Calculated properties

At the DFT-r2SCAN level, LiYSSe in R3m shows an average volume per atom of 22 Å³ per atom.

At the SCAN+rVV10 level, KScPo2 in P6_3/mmc shows an average volume per atom of 34 Å³ per atom.

According to HSE06+D3, ZrSHBr in Cm has an average volume per atom of 18 Å³ per atom.

According to DFT (LDA), CsClF2 in Pnnm has an average volume per atom of 23 Å³ per atom.

At the DFT-HSE06 level, hcp silver shows an average volume per atom of 18 Å³ per atom. As measured, Ag (P63/mmc) has a volume of 17.81 Å³/atom (diffraction).

According to DFT-HSE06, BaMgAl3 in F222 has an average volume per atom of 25 Å³ per atom.

At the DFT-PBEsol level, KCd2InSe4 in I-42m (+3% biaxial strain in the (001) plane) (remark: doubtful: it relaxed to a cell whose proportions differ from the given one's by over 8%) shows an average volume per atom of 30 Å³ per atom.

According to HISS, CaZnGa2Al in I-4m2 (+1.5% biaxial strain parallel to (001)) has an average volume per atom of 20 Å³ per atom.

According to DFT-HSE06, ordered Ba2Zn0.5Cd0.5 in Cmmm (-1.5% biaxial strain parallel to (001)) has an average volume per atom of 46 Å³ per atom.

At the rVV10 level, MgTaIrZn in F-43m shows an average volume per atom of 16 Å³ per atom.

At the N12 level, Ca8AgAu3 in P422 shows an average volume per atom of 29 Å³ per atom.

At the DFT-PBEsol level, SbGa3Se4Te2 in Cm shows an average volume per atom of 28 Å³ per atom.

According to AM05, ZrCoBi in F-43m (-1% strain applied along the [110] axis) has an average volume per atom of 19 Å³ per atom.

At the DFT (LDA) level, Bi4Te4I3Cl in Cm shows an average volume per atom of 35 Å³ per atom.

At the DFT (LDA) level, Al3AsSb2 in Imm2 shows an average volume per atom of 26 Å³ per atom.

According to DFT-PBEsol, HfZrO in P3m1 has an average volume per atom of 15 Å³ per atom.

According to SCAN0, RbLiMgSe2 in I-4m2 has an average volume per atom of 26 Å³ per atom.

According to r²SCAN+D4, Ga3AlPAs3 in P3m1 (-2% biaxial strain parallel to (0001)) has an average volume per atom of 21 Å³ per atom.

At the CHGNet 0.3.0 (machine-learned potential) level, BeZnSe2 in P-4m2 (+1% uniaxial strain along [001]) shows an average volume per atom of 20 Å³ per atom.

According to PET-OMat-S (machine-learned potential), Hf3SnO8 in I-42m has an average volume per atom of 11 Å³ per atom.

At the HSE03 level, AgBi3Se6 in P-1 shows an average volume per atom of 28 Å³ per atom.

At the DFT-r2SCAN level, Mg3Zn3GeO8 in C2/m shows an average volume per atom of 10 Å³ per atom.

According to DFT-PBEsol, HgZn4STe4 in R3m (+1% strain applied along the [1-100] axis) has an average volume per atom of 27 Å³ per atom.

According to SevenNet-l3i5 (machine-learned potential), Pt2Co4AlGa5 in I4/mmm has an average volume per atom of 13 Å³ per atom.